Simulation summary

SiH3Cl (Cmc21); HSE; calculated energy gap 6.76 eV
Fe4Ni9O15 (P3); r²SCAN+U; net spin moment 0.00 Bohr magnetons per atom
C3H6PN (P21/m); r²SCAN+D4; volume 11.9 A^3/atom
CaTe6ThY2 (C2/m); r²SCAN+rVV10; volume 35.7 A^3/atom
CuCoP2O7 (P1); r²SCAN+U; ΔHf -2.00 eV atom⁻¹
BiBr2Sn (P-3m1); vdW-DF-cx; net spin moment 0.00 Bohr magnetons per atom
Mn4Sb3Sn (P-6m2); r²SCAN; density ρ 6.82 g/cm^3; E_hull (compound itself excluded from the hull) 8 meV/atom; cohesive energy (E_coh) 3.16 eV atom⁻¹; density of states at the Fermi level 0.39 per eV per atom
Au2Ga4Mg3 (I4/mmm); GGA-PBE; ΔHf -0.28 eV atom⁻¹
Li5PSe (R3m); r²SCAN; density ρ 2.22 g/cm^3; E_hull (compound itself excluded from the hull) 36 meV/atom; cohesive energy (E_coh) 3.01 eV atom⁻¹
VOF3 (vanadium(V) oxyfluoride) (I4mm); a learned potential, on a structure that the potential relaxed and DFT didn't; V_MLIP (MLIP-relaxed geometry, not DFT-relaxed) 11.45 A^3/atom; formation energy from a machine-learning potential on its own relaxed structure without DFT relaxation -2.486 eV atom⁻¹; MLIP energy above competing phases (MLIP-relaxed structure, no DFT relaxation) 183 meV/atom; vs measured: VOF3 (P21/c): volume 13.02 Å³/atom (183 K, diffraction)
N2NaNb (P6_3/mmc); the RPA on formation and cohesion (on PBEsol's orbitals); formation energy in the random phase approximation -0.80 eV atom⁻¹
Na3TaTe4 (P-43m); r²SCAN+rVV10; density ρ 3.05 g/cm^3; E_hull (compound itself excluded from the hull) 113 meV/atom; cohesive energy (E_coh) 3.37 eV atom⁻¹
BaSr3SbI5 (Cm); r²SCAN+D3; calculated energy gap 1.72 eV
pilsenite (Bi4Te3); r²SCAN+D4; density ρ 8.03 g/cm^3; E_hull (compound itself excluded from the hull) 15 meV/atom; density of states at the Fermi level 0.01 per eV per atom; vs measured: density 8.45 g/cm³ (pilsenite)
CoFeSe4 (P21/c), double counting: fixed, kelvin: 600; PBEsol+DMFT at 600 K with a fixed double counting, paramagnetic; paramagnetic DMFT band gap 0.0 eV; mass enhancement m*/m from DFT+DMFT 2.2; γ per formula unit (DMFT) 27.4 mJ/(mol K²); maximum persistent local moment μ_loc (one Cartesian component, paramagnetic DMFT) 0.8 μ_B; largest unscreened (instantaneous) local moment along one axis within DMFT 1.61 μ_B
Pb2SmSn (P4/mmm); r²SCAN; density ρ 10.02 g/cm^3; E_hull (compound itself excluded from the hull) 37 meV/atom; density of states at the Fermi level 0.59 per eV per atom
BNi6Sc2 (P4/mmm); r²SCAN; density ρ 7.06 g/cm^3; E_hull (compound itself excluded from the hull) 29 meV/atom; cohesive energy (E_coh) 5.14 eV atom⁻¹; density of states at the Fermi level 0.78 per eV per atom
Tl3VO4 (thallium(I) orthovanadate) (P2_13); r²SCAN; ΔHf -1.66 eV atom⁻¹
Po6RbSn2Tl (P1); r²SCAN; net spin moment 0.00 Bohr magnetons per atom
Ba5Ga4Se10 (Fmm2); HSE; calculated energy gap 2.84 eV
CaRh2Si2 (I4/mmm); r²SCAN; density ρ 6.05 g/cm^3; E_hull (compound itself excluded from the hull) -117 meV/atom; density of states at the Fermi level 0.28 per eV per atom
Cs2NpO4 (I4/mmm); r²SCAN; ΔHf -2.70 eV atom⁻¹; vs measured: formation enthalpy -1788.1 kJ/mol (298.15 K)
RbTaSe3 (P63mc); HSEsol; volume 28.7 A^3/atom
spinel cobalt ferrite (Fd-3m); r²SCAN; ΔHf -1.52 eV atom⁻¹; vs measured: formation enthalpy -1088.7 kJ/mol (cubic, 298 K)